Calculated properties

compound, space group, system, functional, remark, result, experiment
Pt₂₄CoCa₇O₄₈, No. 65, -, HSE, -, computed band gap 1.13 eV, -
CO (carbon monoxide), No. 62, -, r2SCAN+rVV10, -, formation energy -0.35 eV per atom, -
La₂SbTe₃, No. 115, (0 0 1) face, r2SCAN+rVV10, -, surface energy 0.49 J/m², -
OsNb₅, No. 65, -, r²SCAN, -, density 10.57 g/cm³; energy above competing phases -7 meV/atom; cohesive energy 6.94 eV/atom; states at Fermi level 0.66 per eV per atom, -
Cu₃BiS₃, No. 19, -, r2SCAN+rVV10, -, density 6.32 g/cm³; energy above competing phases 15 meV/atom; cohesive energy 3.73 eV/atom, density 6.19 g/cm³ (wittichenite)
ZnCd₂Se₃, No. 9, -, r2SCAN+rVV10, -, computed band gap 1.22 eV, "ZnCd2Se3 (alloy, P63mc): band gap 1.99 eV (295 K, photoluminescence)"
MoTa₂Ti, No. 71, -, r²SCAN, -, shear modulus 73 GPa; Young's modulus 194 GPa, -
In₂Ni₂La, No. 12, -, GGA-PBEsol, -, volume 19.9 Å³ per atom, -
Co₈Fe, No. 139, (3 0 1) face, r²SCAN, -, work function 5.07 eV, -
In₂HgCu₂S₅, No. 8, (0 0 1) face, r2SCAN+rVV10, -, surface energy 0.61 J/m², -
Zn₁₁Pr, No. 141, -, r²SCAN, -, volume 15.6 Å³ per atom, -
CaSb₄Te₇, No. 164, -, HSE06+D3, -, volume 30.6 Å³ per atom, -
TaLi₅O₅, No. 12, Nb_{Ta} defect, "r2SCAN, against HSE06's band edges", -, "defect's donor level, below the conduction-band bottom 4.54 eV; defect's acceptor level, above the valence-band top 4.81 eV; defect's deepest level, from the nearer band edge 0.82 eV; peak of the defect's emission 3.00 eV; defect's classical barrier to capture 1.46 eV", -
CdSiF₆, No. 148, (011̄2) face, r²SCAN, -, ionization potential 9.89 eV, -
TiZrGe, No. 129, NSP calculation, r²SCAN, -, computed band gap 0.00 eV, -
Mg₄Se₃S, No. 160, As_{Se} defect, "the study of a defect (r2SCAN+rVV10, against HSE06's band edges)", -, "defect's formation energy in mid-gap, under the growth that favours it 1.25 eV", -
Ga₂₄Zn₂₃CdO₂₄N₂₄, No. 8, -, r²SCAN, -, density 5.89 g/cm³; energy above competing phases 84 meV/atom; cohesive energy 4.05 eV/atom, -
Yb2Si2O7, C2/m, -, r²SCAN, -, computed least direct gap 1.01 eV, -
Ti₃O, No. 163, (0001) face, r²SCAN, -, surface energy 1.97 J/m², -
Mo₃InS₃, No. 176, -, r2SCAN+rVV10, -, density 5.92 g/cm³; energy above competing phases 41 meV/atom; cohesive energy 4.85 eV/atom, -
TiHfB₄, No. 191, (0001) face, r²SCAN, "on the Hf side of (0001), next to Hf", energy of H2O's fragments side by side in r2SCAN -3.93 eV, -
Hf₃Si₂, No. 127, (1 1 0) face, GGA-PBEsol, -, surface energy 2.48 J/m², -
Ir₂LaAs₂, No. 129, -, r2SCAN+rVV10, -, density 12.09 g/cm³; energy above competing phases 4 meV/atom; cohesive energy 6.01 eV/atom; states at Fermi level 0.44 per eV per atom, -
Ga₇InSb₈, No. 216, -, "HSE06 with spin-orbit coupling where it matters, averaged at 300 K, over all directions", -, mean hole mass in HSE06 0.30 mₑ, -